compound, space group, system, experiment, method, remark, volume [Å³ per atom]
CsSrH3, Pm-3m, -, -, SevenNet-0 (machine-learned potential), -, 23.7
TaVW6, Cmmm, -, -, r2SCAN meta-GGA, -, 15.8
monoclinic BaBiO3, C2/m, -3% uniaxial strain along [001], unstrained BaBiO3 (C2/m): volume 16.35 Å³/atom (diffraction), PET-OMat-S (machine-learned potential), -, 17.1
SrCuCl4, I4/mcm, -, -, SevenNet-0 (machine-learned potential), -, 25.5
Li2Ba2SbBi, P-6m2, -, -, DFT (PBEsol), -, 31.4
LaRuC2, Cmcm, -, -, PET-OMAD-S (machine-learned potential), -, 14.3
AlGaV2O8, P-1, -, -, DFT (PBEsol), -, 9.4
BaMgZnBi2, Cmc2_1, -, -, r2SCAN meta-GGA, -, 31.1
BaHgAsF, P4/nmm, at 3 GPa, -, PET-MAD-S 1.6 (machine-learned potential), -, 22.2
BaPtIrGa2, I-4m2, -, -, optB88-vdW, -, 21.1
CSe2, P4_2/mnm, -, -, HSE06+D3, -, 35.7
SbCl3, Ama2, -, -, rev-vdW-DF2, doubtful, 32.9
ZnZrN2, I4_1/amd, -, -, DFT (PBEsol), -, 11.4
Na3Mn2BiO6, C2, +2.25% biaxial strain in the (001) plane, -, r2SCAN meta-GGA, -, 12.6
KCoO2, P6_3/mmc, -, KCoO2 (P4/nmm): volume 14.36 Å³/atom (diffraction), PET-OMat-S (machine-learned potential), -, 11.4
Sr2Sb2O7, C2/m, -, -, DFT (PBEsol), -, 18.0
Ni3Al2, P4/mbm, at 6 GPa, -, PET-OMat-S (machine-learned potential), -, 11.8
CaAu4Bi2, R-3m, -, -, PET-MAD-S 1.6 (machine-learned potential), -, 24.5
CaIn2Po4, I422, -, -, PET-MAD-S 1.6 (machine-learned potential), -, 36.2
ordered FrNa0.5Li0.5Se, P-4m2, -1.5% uniaxial strain along [100], -, r2SCAN meta-GGA, -, 32.6
TiW6Al, P4/mmm, -, -, DFT (PBEsol), -, 15.5
LuGeSi, Cmcm, -, -, HSE06 hybrid DFT, -, 19.4
In2ScN3, P3m1, -, -, r2SCAN meta-GGA, -, 15.2
mitrofanovite Pt3Te4, -, -, volume 23.21 Å³/atom (diffraction), SOGGA, -, 22.6
Zr2Ru3NiSi2Ge, Amm2, -, -, BEEF-vdW, -, 15.4
AgCu2Cl4, P-42m, at 4 GPa, -, AM05, -, 20.5
Sc4SbTe4, C2/m, +1% uniaxial strain along [001], -, PET-OMAD-S (machine-learned potential), -, 26.8
URuB4, Cmmm, +3% uniaxial strain along [001], -, MACE-MPA-0 (machine-learned potential), -, 10.2
Al6O, R-3m, -, -, DFT (PBEsol), -, 21.4
TiRu6Si5, Cmmm, +1% uniaxial strain along [010], -, MACE-MPA-0 (machine-learned potential), -, 12.9
Cd2RhAl3, R-3m, at 10 GPa, -, DFT (PBEsol), -, 15.5
P4SO7, P-1, -, -, r²SCAN+D3(BJ), -, 14.8